First-principles data

## LiAgIn2Se4 [I-4, no. 82], under biaxial strain of -1% in the (100) plane
r2SCAN meta-GGA results
calculated VBM–CBM gap: 1.3 eV

## cubic LaTiO3, at a pressure of 4 GPa
DFT-LDA results
calculated VBM–CBM gap: 0.0 eV
experimental value: LaTiO3 (Pnma) at ambient pressure: band gap 0.2 eV (300 K, optical conductivity)

## HCl3 [P21/m, no. 11]
ωB97X results
calculated VBM–CBM gap: 8.8 eV

## Sr2Ni2As2N [C2/m, no. 12], uniaxially strained by +1% along [001]
r2SCAN meta-GGA results
calculated VBM–CBM gap: 0.0 eV